Simulation summary

Tl$_2$LiInCl$_6$ [P4/mmm, no. 123] was studied in PET-OMat-S (machine-learned potential) (remark: without LO-TO splitting), where its highest optical phonon frequency at Γ equals 294 cm-1.
MgZnO2 [P-4m2] was studied in PBEsol, where its E$_{form}$ equals -2.05 eV/atom.
Within SevenNet-0 (machine-learned potential), Ba2BiSbS6 [C2/m] is found to have an E$_{form}$ of -0.98 eV/atom.
Within r2SCAN, spinel CdCr$_2$O$_4$ [Fd$\bar{3}$m, no. 227] (ferromagnetic configuration) is found to have a total magnetic moment per atom of 0.86 μ_B/atom.
ordered PbZr$_{0.5}$Ti$_{0.5}$O$_3$ [Pmm2, no. 25] was studied in PBE, where its V/N equals 14.4 Å³ per atom.
Within PBEsol, Ta$_2$CrV$_2$N$_5$ [P3m1, no. 156] (ε_[0001] = -0.5%, uniaxial) is found to have a mean ε$_{trans}$ of 0.092 %.
Within PBE, rocksalt ZrN is found to have a bulk modulus B$_0$ of 252 GPa. In the lab, it shows a bulk modulus of 248 GPa.
Within PBEsol, Si$_4$Ge$_2$CSn [P3m1, no. 156] (ordered, space group P3m1, 27% unlike pairs) is found to have a density of states N(E) averaged over approximately E$_F$ ± 0.4 eV of 0.128 states/eV per atom and an energy difference ΔE with respect to the P3m1 arrangement having 31% dissimilar-atom pairs of -94.55 meV atom⁻¹.